When MoSSe in P-6m2 (+2% uniaxial strain along [11-20]) is calculated with HSE06@PBE, the calculated direct band gap is 1.317 eV.
We ran PBEsol on cubic Sn3P2 in Pn-3m, cubic and found that its ρ is 5.026 g/cc, its mean distance to the closest neighbouring atom is 2.820 Å, its lattice parameter a is 6.513 Å and its average distance from the P site to its 6 nearest neighbors is 2.820 Å.
We ran PBEsol on monoclinic AlGaIn4N6 in Cm, monoclinic (-3.6% uniaxial strain along [100], other dimensions held) and found that its electron effective mass m* is 0.09 m_e.
When rhombohedral AlGaO3 in R-3, rhombohedral (+0.75% biaxial strain in the (0001) plane) is calculated with HSE06@PBE, the calculated VBM–CBM gap is 5.31 eV. Measurements on AlGaO3 (alloy, R-3c) find a band gap of 6.45 eV (film, XPS energy-loss onset).
When monoclinic Ni2PdPtGe4 in Pm, monoclinic (-2% uniaxial strain along [001]) is calculated with MACE-MPA-0 (machine-learned potential), the V/N is 15.2 Å³ per atom.
We ran PW91 on rock-salt InP in Fm-3m and found that its V/N is 21.3 Å³ per atom. In experiments on InP (F-43m), the volume is 25.03 Å³/atom (diffraction).
We ran PBE on a two-dimensional structure of CrCoCl6 and found that its conduction band minimum below the vacuum level is 5.12 eV.
When hexagonal Ru3LuB2 in P6/mmm, hexagonal (+1.5% biaxial strain in the (0001) plane) is calculated with r²SCAN, the V/N is 13.1 Å³ per atom. When unstrained Ru3LuB2 (P6/mmm) is measured, the volume is 12.88 Å³/atom (diffraction).
When sodalite-type magnesium monoxide is calculated with MACE-MPA-0 (machine-learned potential), the formation energy is -2.70 eV atom⁻¹. Measurements on MgO (periclase, Fm-3m) find a formation enthalpy of -143.84 kcal/mol.
When tetragonal Ag3Co3Fe2 in P4mm, tetragonal is calculated with PET-OMat-S (machine-learned potential) (remark: without LO-TO splitting), the ω_max(Γ) is 234 cm-1.
We ran PBE on hexagonal SnMnZr in P-62m, hexagonal and found that its formation energy is -0.26 eV atom⁻¹.
We ran PBE on Ni in I4/mmm and found that its V/N is 10.9 Å³ per atom. Measurements on Ni (Fm-3m) find a volume of 10.94 Å³/atom (diffraction).